First-principles data

Sc2SnGeO5 (P3m1)
functional: AK13
electron effective mass: 0.26 m_e

Hf1 Pt1 S4 (P1), at 6 GPa
functional: rev-vdW-DF2
remark: doubtful: the gap is so narrow that the bands may be inverted
reciprocal of the direction-averaged inverse hole effective mass: 0.511 m_e

CaTi2O4-type Fe₃O₄, at 15 GPa
functional: optPBE-vdW
remark: not the ground state
DOS near EF (about ±0.4 eV): 1.068 states/eV per atom
spin polarisation of the electronic states near the Fermi level: -47.11 %
maximum atom-resolved spin moment: 3.565 μB
experiment: Fe3O4 (Fd-3m) at ambient pressure: ordered moment 3.6 μB (single crystal, for Fe, 298 K, B (octahedral) site, possibly 1.2% Ti, room temperature uncertain)

La2Zr2O7 (Fd-3m), +1.2% biaxial strain in the (111) plane
functional: DFT-PBEsol
volume per atom: 14 A^3/atom
experiment: unstrained La2Zr2O7 (Fd-3m): volume 14.35 Å³/atom (diffraction)